DFT results

* Zr3HgAl [Cmmm]: PBEsol net magnetic moment 0.0 μB per atom
* PtBe2 [I4/mmm]: PBEsol volume 10 Å³ per atom
* sodium nitrate [Cc]: PBEsol (remark: without LO-TO splitting) highest zone-center phonon frequency 1385 cm⁻¹ [observed: NaNO3 (R-3c): highest zone-centre phonon = 1384 cm⁻¹ (powder, film, micro-Raman)]
* LiMnAuTe2 [P3m1]: HSE06 calculated least direct gap 1.20 eV
* TaRuSb [F-43m]: r2SCAN density 11.51 g/cm³, cohesive energy 6.06 eV/atom
* A15 Nb3Ga: r2SCAN volume 17 Å³ per atom [observed: volume = 17.21 Å³/atom (diffraction)]
* Cd4P2Se [P42/nmc]: r2SCAN hole mass in the heaviest direction 0.61 mₑ, holes' distance to the next band at their edge 0.08 eV, electrons' least distance to the next band, among the states near their edge 1.05 eV, holes' least distance to the next band, among the states near their edge 0.00 eV, mean mass of the heavier carrier 0.55 mₑ
* LaRh3Al2 [P6/mmm]: PBEsol net magnetic moment 0.0 μB per atom